Computed values

Crystal & Space group & observed & Method & Remark & Average volume per atom [Å3/atom] \\
\hline
GdFeO3 perovskite & - & volume = 11.50 Å³/atom (diffraction) & B3LYP & - & 11.8 \\
beta-Nb3Br8 & - & volume = 25.64 Å³/atom (diffraction) & vdW-DF3-opt2 & - & 25.3 \\
PbFeO(BO3) & Pnma, #62 & volume = 12.43 Å³/atom (diffraction) & PBE+D3 & D3 may have made this false & 12.4 \\
rock-salt AgF & Fm-3m & volume = 14.89 Å³/atom (diffraction) & revPBE+D3 & - & 15.6 \\
Tl4Nb2S11 & P-1, #2 & volume = 25.44 Å³/atom (diffraction) & BLYP & it relaxed far from the starting structure & 32.8 \\
MnPS3 & C2/m, #12 & - & PBE+D3 & D3 may have made this false & 19.5 \\
Ba2GaSe4 & P21/c & - & LAK & - & 32.4 \\
2H-SnS2 & P-3m1 & - & DFT-HSE06 & - & 26.3 \\
rock-salt YbS & Fm-3m & volume = 22.87 Å³/atom (diffraction) & DFT-PBE & - & 21.7 \\
InBr & Cmcm, #63 & volume = 32.67 Å³/atom (diffraction) & AM05 & - & 31.6 \\
wurtzite AlN & P63mc & volume = 10.43 Å³/atom (diffraction) & vdW-DF3-opt2 & - & 10.5 \\
Tl2TeBr6 & P4/mnc & volume = 33.10 Å³/atom (diffraction) & rVV10 & - & 33.2 \\